Simulation summary

HSE06 run on FeSn2 [Fddd], spins ferromagnetic finished: calculated Eg = 0.00 eV
PBEsol+DMFT run on CuPt₃Co₃ [Cm] finished: maximum dynamically screened moment of a d shell in the paramagnetic state = 1.517 μ_B, maximum short-time (τ = 0) d-shell moment = 1.864 μ_B, quasiparticle mass enhancement = 3.662
PET-OMat-S (machine-learned potential) run on GaFe₂AgTe₄ [P1] (remark: not the ground state) finished: arithmetic mean of the Voigt and Reuss shear moduli = 12.34 GPa, isotropic Young's modulus in the Voigt–Reuss–Hill (VRH) scheme = 33.47 GPa, highest zone-center phonon frequency of the computed cell = 199.3 cm^-1, energy per atom referenced to the I-42m atomic arrangement = 7.656 meV atom⁻¹, VRH Poisson's ratio = 0.356, polycrystalline longitudinal elastic wave velocity vl = 3.156 km s⁻¹
r2SCAN run on Ga₂Zn₂Sr [P4/nmm] finished: N(E) within ~0.2 eV of EF = 0.321 states/eV per atom
PBEsol run on Pt₅Mo₃ [Cmmm] finished: N(E) within ~0.2 eV of EF = 1.077 states/eV per atom, arithmetic mean of the Voigt and Reuss shear moduli = 131.7 GPa, isotropic Young's modulus in the Voigt–Reuss–Hill (VRH) scheme = 343.6 GPa, total energy with respect to the P4/mmm structure = 108.7 meV atom⁻¹, VRH Poisson's ratio = 0.305, polycrystalline longitudinal elastic wave velocity vl = 5.173 km s⁻¹
HSE06 run on Mg2GaAl3O8 [R3m], +2.4% biaxial strain in the (10-10) plane finished: calculated lowest direct band-gap energy E_dir = 4.983 eV, hole effective mass (harmonic mean over directions) = 1.456 m_0, E_strain = 12.56 meV atom⁻¹, average in-plane normal stress (+ tensile, − compressive) = 8.702 GPa
PET-OMat-S+D3(BJ) (machine-learned potential) run on Ruddlesden–Popper Sr3Ti2O7 [I4/mmm], -3% biaxial strain in the (110) plane finished: E_strain = 23.76 meV atom⁻¹, average in-plane normal stress (+ tensile, − compressive) = -10.33 GPa
rev-vdW-DF2 run on MoNb₂TaS₈ [P-6m2] finished: E_f = -1.15 eV/atom
r2SCAN run on Cr7Pt [I4/mmm] (remark: doubtful) finished: magnetization M = 0.51 Bohr magnetons per atom
evGW0@r2SCAN run on InAlHgSe₂Te₂ [C2] finished: calculated Eg = 1.92 eV
LDA run on wurtzite HgTe [P6₃mc] finished: calculated Eg = 0.00 eV [measured: HgTe (phase not stated): band gap 0.0 eV (zero-gap material)]
PET-MAD-S 1.6 (machine-learned potential) run on ordered Cd₀.₅Zn₀.₅Te [Pna2₁] finished: E_f = -0.58 eV/atom
r2SCAN run on LaTeSe₂O [P4/nmm] finished: volume per atom = 23.9 Å³/atom
HISS run on C₂As₂F₁₂N₂Te₄ [P2₁/c], at 1 gigapascals finished: calculated lowest direct band-gap energy E_dir = 2.110 eV
HSE06 run on Fr3CuAg2P2 [C2/m] finished: E_f = -0.30 eV/atom
r2SCAN run on PbZrO3 [R-3], +1.5% uniaxial strain along [0001] finished: cell length a = 5.554 Å, c = 19.60 Å, mass density = 6.590 g/cm3, avg. NN distance rNN = 2.134 Å, minimum first-shell coordination distance d_min of Zr = 2.097 Å, longest Zr bond length in the first coordination shell = 2.111 Å [measured: unstrained PbZrO3 (Pbam): density 8.3 g/cm³]
MACE-MPA-0 (machine-learned potential) run on Pt₃ReO₆ [Cmmm] finished: volume per atom = 11.9 Å³/atom
LDA run on Sb₂Se₂Te [R-3m] finished: volume per atom = 27.1 Å³/atom [measured: Sb2Se2Te (R3m): volume 28.79 Å³/atom (diffraction)]
HSE06 run on wurtzite InP, strained +2.25% in shear between [0001] and [1-100] finished: calculated lowest direct band-gap energy E_dir = 1.440 eV, hole effective mass (harmonic mean over directions) = 0.219 m_0, E_strain = 1.206 meV atom⁻¹, τ = 0.668 GPa [measured: InP (P63mc): band gap 1.42 eV (nanostructure, 300 K, photoluminescence), hole mass 0.25 m_e (nanostructure, in the basal plane, magneto-photoluminescence up to 29 T)]
PBEsol run on Zn₄CuBa₅ [P4/mmm] finished: N(E) within ~0.2 eV of EF = 0.868 states/eV per atom, arithmetic mean of the Voigt and Reuss shear moduli = 14.60 GPa, isotropic Young's modulus in the Voigt–Reuss–Hill (VRH) scheme = 36.70 GPa, elastic stiffness constant C11 = 39.03 GPa, elastic stiffness constant C12 = 16.84 GPa, elastic stiffness constant C13 = 18.76 GPa
HISS run on BaZn2Si [R3m] finished: calculated Eg = 0.00 eV
MACE-MPA-0 (machine-learned potential) run on Ba3CaGe2O9 [P-3m1] finished: arithmetic mean of the Voigt and Reuss shear moduli = 46.35 GPa, isotropic Young's modulus in the Voigt–Reuss–Hill (VRH) scheme = 119.8 GPa, elastic stiffness constant C11 = 153.8 GPa, elastic stiffness constant C12 = 63.10 GPa, elastic stiffness constant C13 = 67.91 GPa, elastic stiffness constant C33 = 158.2 GPa
LAK run on wolframite NbInO₄, uniaxial [010] strain of +1.5% finished: effective mass of electrons = 1.82 m_0
rVV10 run on C₁₀H₇N₃ [P-1], -1.2% (010) biaxial strain (remark: doubtful) finished: effective mass of electrons = 3.07 m_0